DFT results

HSE06+D3(BJ) gives an ultrathin sheet of monoclinic Mo2S2SeTe (Pm) (3 layers) (remark: doubtful) an electron affinity χ of 3.6 eV.

r2SCAN+rVV10 predicts that a Mn_Sb center (5-fold site) in stibnite Sb2S3 (Pnma) (1 in 16) has a substitution energy E_sub of -0.8 eV.

TM gives orthorhombic Pd4Pt3Hf(010) (Immm) (4.0 Å film) a work function Φ of 4.9 eV.

PBEsol predicts that olivine Mg2GeO4 has a formation energy per atom of -2.4 eV atom⁻¹.

BEEF-vdW predicts that the (110) surface of TaW5Mo4 (P4/mmm) (6.7 Å film) (remark: doubtful: it includes the strain energy of another functional's geometry) has a specific surface energy of 3.3 J/m^2.

DD-r2SCANH gives Sb substituting for Bi (next to 3 S and 3 Te) in Bi2S2Te (R3m) (1 in 14) a computed largest energy gap near the Fermi level of 1.172 eV and a computed E_LUMO − E_HOMO of 1.172 eV.

EV93 predicts that orthorhombic BaTeI(010) (Immm) (9.7 Å film) has a VBM depth below vacuum of 4.4 eV.

OFR2 predicts that a Pt_Rh center in cubic Rh3Cr (Pm-3m) (8.33% Pt) has a DOS within ~0.4 eV of EF of 1.048 states/eV per atom, an electron spin polarization in an energy window around EF of 28.18 %, a net magnetic moment of the simulation cell (spin only) of 6.174 μ_B and a largest atomic spin magnetic moment of 2.297 μ_B.

r2SCAN gives a neutral v_O center (next to 2 Bi and 1 In) in monoclinic BiInO4 (P2/c) (24-atom cell) a computed largest energy gap near the Fermi level of 0.846 eV and a computed E_LUMO − E_HOMO of 0.846 eV.

SCAN+rVV10 predicts that a neutral v_Se center (next to 5 Pb and 1 Sn) in tetragonal SnPb3Se4 (I4/mmm) (32-atom cell, from the pure elements) (remark: doubtful: it includes the strain energy of another functional's geometry) has a defect formation enthalpy ΔHf of 2.3 eV.

PBEsol gives a (11-20)-oriented film of Ti2O3 (about 8 Å thick, with S for the outermost O) a mean nearest-neighbour (NN) spacing of 2.023 Å, a height difference Δz between the highest and lowest atoms of 8.036 Å and a minimum distance d_min from a substitution site to any atom in the rest of the slab of 2.285 Å.

PBEsol gives tetragonal Hg2SiS4 (I-42m) a stiffness matrix element C33 of 51.14 GPa, a stiffness matrix element C44 of 23.74 GPa, a Poisson's ratio (Hill) of 0.315, an isotropic aggregate VP of 3.164 km s⁻¹, a speed of sound (shear waves, polycrystal) of 1.643 km s⁻¹ and a ΘD (elastic) of 189.6 K.

r2SCAN predicts that an ultrathin sheet of rhombohedral BiScTe3 (R3m) (1 layer) (remark: doubtful) has an electron affinity χ of 4.6 eV.

HSE06 gives an Au_Cd center in monoclinic Cd2Si2PAs3 (C2) (1 in 8) a computed largest energy gap near the Fermi level of 1.380 eV and a computed E_LUMO − E_HOMO of 0.000 eV.

PBEsol gives a neutral v_Sc center in hexagonal Ni2ScSi (P63/mmc) (32-atom cell, from the pure elements) a defect formation enthalpy ΔHf of 4.3 eV.

PBEsol gives trigonal Zn2MgF6(10-10) (P-31m) (8.8 Å film) a specific surface energy of 0.7 J/m^2.

MACE-MPA-0 (machine-learned potential) predicts that tetragonal In4Sc4Y5 (I4/m) has a frequency of the lowest Γ-point optical mode (negative values denote imaginary frequencies) of 35.90 cm-1.

rVV10 gives an ultrathin sheet of trigonal AgNbTaS4 (P3m1) (2 layers) a cleavage energy Ecl of 0.5 J/m^2.

HSE06 predicts that CaNb2Ir2 (I4/mmm) has an average volume per atom of 20 Å3/atom.

SCAN+rVV10 gives a neutral v_Rb center (12-fold site) in monoclinic Rb5H3Cl2 (C2/m) (30-atom cell, from the pure elements) (remark: doubtful: it includes the strain energy of another functional's geometry) a defect formation enthalpy ΔHf of 3.2 eV.

HISS gives a W_In center in roquesite (InCuS2) (1 in 10) (remark: doubtful) a computed largest energy gap near the Fermi level of 0.944 eV. Experimentally, undoped InCuS2 (chalcopyrite, I-42d) has a band gap of 1.53 eV (single crystal, 300 K, spectroscopic ellipsometry).

HSE06 gives tetragonal IrFe5(101) (P4/mmm) (8.0 Å film) a work function Φ of 3.9 eV.

r2SCAN gives a neutral v_As center (next to 3 Rh and 6 Zr) in trigonal RhZrAs (P31m) (27-atom cell) (remark: doubtful: the average over energy may be far from the value at the Fermi level itself, and can even change the other way) a DOS within ~0.4 eV of EF of 0.606 states/eV per atom.

PET-OMat-S (machine-learned potential) gives a Bi_Te center (next to 3 Hf) in a sheet of TiHf2Se2Te4 (1 in 12) a substitution energy E_sub of 1.7 eV.